DFT results

Crystal	Symmetry	Case	Theory	Remark	Highest optical phonon frequency at Γ [cm⁻¹]	experiment
LiAg3TiSe4	P-43m	-	r2SCAN	without LO-TO splitting	291	-
Na2LaO6I	R-3	under biaxial strain of +2% in the (11-20) plane, other dimensions fixed	PBEsol	without LO-TO splitting	709	-
Ni-In-Sn compound Ni3InSn2	P6/mmm	biaxial ε_∥ = +3%, (0001) plane	PET-OMat-S (machine-learned potential)	without LO-TO splitting	243	-
Ba3Zn3AsP2H3	R3	-	r2SCAN	without LO-TO splitting	1181	-
mercury zinc selenide HgZnSe2	Cm	at a pressure of 2 GPa	Stillinger-Weber (force field)	without LO-TO splitting	328	-
rubidium lithium aluminum fluoride Rb2LiAlF6	P-3m1	-	SevenNet-l3i5 (machine-learned potential)	without LO-TO splitting	643	-
rhombohedral KNbO3	-	biaxial ε_∥ = +2.4%, (11-20) plane	r2SCAN	without LO-TO splitting	620	unstrained KNbO3 (R3m): highest zone-centre phonon = 600 cm⁻¹ (A1(TO) frequency)
GeAs2Te4	R-3m	-	r²SCAN+rVV10	without LO-TO splitting	201	-
Ga3AlN2As2	R3m	-	PBEsol	without LO-TO splitting	662	-
H2InCl5	P1	-	r²SCAN+D3(BJ)	without LO-TO splitting	2748	-
B2 RuAl	Pm-3m	uniaxially strained by -3% along [111]	rev-vdW-DF2	without LO-TO splitting	355	-
Al4AsSbBi2	P2/m	at a pressure of 1.5 GPa	PBEsol	without LO-TO splitting	278	-
ZrTa3Cr8	P-4m2	-	PET-OMat-S (machine-learned potential)	without LO-TO splitting	394	-
palladium copper antimonide PdCu4Sb	F-43m	at a pressure of 4 GPa	MACE-MPA-0 (machine-learned potential)	without LO-TO splitting	307	-
cesium lithium copper bromide CsLiCu2Br4	I222	-	PBEsol	without LO-TO splitting	312	-
W-Au compound WAu5	R32	-	PBEsol	without LO-TO splitting	153	-